First-principles data

Q: What does DFT-r2SCAN give for NbRh [Pmma]?
A: The lattice constant a is 13.68 Å, the lattice constant b is 2.842 Å and the lattice constant c is 4.831 Å.

Q: What does DFT-PBEsol give for Co substituting for Ni (site 2 of 3) in Fe7PtNi6 [P4/mmm] (8.33% Co)?
A: The lattice constant a is 2.533 Å, the lattice constant c is 24.50 Å, the mean distance from the doped site to its 12 nearest neighbours is 2.487 Å and the change in volume per atom is 0.040 %.

Q: What does DFT-r2SCAN give for Hf substituting for Ta (site 1 of 3) in Ta2S3 [P6322] (1 in 24)?
A: The lattice constant a is 5.754 Å, the lattice constant c is 12.56 Å, the mean distance from the doped site to its 6 nearest neighbours is 2.530 Å and the change in volume per atom is 0.534 %.

Q: What does r²SCAN+D3(BJ) give for Sb3AsTe3 [C2/m]?
A: The lattice constant a is 7.284 Å, the lattice constant b is 4.205 Å and the lattice constant c is 27.94 Å.

Task: estimate the DFT-PBEsol result for substitutional Fe on the vanadium site (site 2 of 2) in NbV4B6 [Cmmm] (on 1 of 16 sublattice sites).
Answer: lattice constant a 2.993 Å, lattice constant b 21.26 Å, lattice constant c 3.084 Å, mean distance from the doped site to its 7 nearest neighbours 2.233 Å and change in volume per atom -0.425 %

Q: What does DFT-r2SCAN give for B2 HfRu?
A: The lattice constant a is 3.225 Å, the density is 13.84 g/cm³, the mean distance to the nearest neighbour is 2.793 Å and the shortest distance between two atoms is 2.793 Å.
Experiment gives HfRu (Pm-3m) a = 3.225 Å (diffraction).

Task: estimate the DFT-r2SCAN result for Si substituting for Ga in GaTaO4 [Pbcn] (1 in 8).
Answer: lattice constant a 4.495 Å, lattice constant b 11.53 Å, lattice constant c 4.833 Å, mean distance from the doped site to its 6 nearest neighbours 1.803 Å and change in volume per atom -1.067 %

Q: What does DFT-r2SCAN give for substitutional Ta on the Ti site in TiPtGa [P63/mmc] (on 1 of 12 sublattice sites)?
A: The lattice constant a is 4.382 Å, the lattice constant c is 5.510 Å, the mean distance from the doped site to its 14 nearest neighbours is 2.867 Å and the change in volume per atom is 0.390 %.